Simulation summary

r2SCAN+rVV10 predicts that Hf4Se2TeS5 [Cm, No. 8] has a theoretical density of 6.527 g/cm³, an average nearest-neighbour interatomic distance of 2.586 Å, a cell length a of 12.48 Å, a lattice parameter b of 7.395 Å, a c lattice constant of 8.782 Å and a conventional unit cell angle β of 133.3 °.

r2SCAN meta-GGA gives Ga2Sn4BiAs [Aem2, No. 39] (+3.6% (001) biaxial strain) a density of states within about 0.4 eV of the Fermi energy of 0.143 states/eV per atom, an elastic strain energy of 16.12 meV atom⁻¹ and an average in-plane stress (tensile positive) of 2.133 GPa.

r2SCAN+D3(BJ) gives vanadium oxyphosphate (VPO5) [P4/nmm, No. 129] a threshold energy for strong absorption (10 per micrometer) of 2.405 eV, a power reflection coefficient at 589 nm of 20.06 %, an index of refraction n for 589 nm light of 2.610, a k (589 nm) of 0.165, an index of refraction n for 193 nm light of 1.677 and a k (193 nm) of 1.079.

PET-OMat-S (machine-learned potential) gives BaSr2Li4 [Immm, No. 71] a volume per atom of 38 Å3/atom.

HSE06 hybrid DFT gives Sc3Au4 [I4/mmm, No. 139] a calculated electronic band gap of 0.0 eV.

AM05 predicts that Cd2FeHgTe4 [Pmm2] has a calculated electronic band gap of 0.0 eV.

MACE-MPA-0 (machine-learned potential) predicts that LiCa2CuO4 [P4/mmm, No. 123] has a formation energy of -2.2 eV per atom.

r2SCAN+D3(BJ)-ATM gives LuSF [R-3m, No. 166] (+1.12% shear, axes [0001] and [11-20]) a directional harmonic mean hole mass ⟨1/mh*⟩⁻¹ of 0.546 mₑ, an elastic strain energy of 0.219 meV atom⁻¹ and a shear stress component of 0.345 GPa.

SevenNet-0 (machine-learned potential) gives Re3Pt12Cu [P4/mmm] a G_Hill of 46.49 GPa, a Young's modulus (Voigt–Reuss–Hill average) of 131.8 GPa, an elastic stiffness constant C11 of 311.3 GPa, an elastic stiffness constant C12 of 253.9 GPa, an elastic stiffness constant C13 of 243.9 GPa and an elastic stiffness constant C33 of 291.4 GPa.

HSE06 hybrid DFT gives LaPd [Cmcm, No. 63] a calculated electronic band gap of 0.0 eV.

MACE-MPA-0 (machine-learned potential) predicts that NaBaAgHfS4 [P-42c, No. 112] has a volume per atom of 27 Å3/atom.

Experimentally, SiS2 (I-42d) at ambient pressure has a volume of 21.34 Å³/atom (diffraction). r2SCAN meta-GGA gives HP3-silicon disulfide (under 6 GPa pressure) a volume per atom of 19 Å3/atom.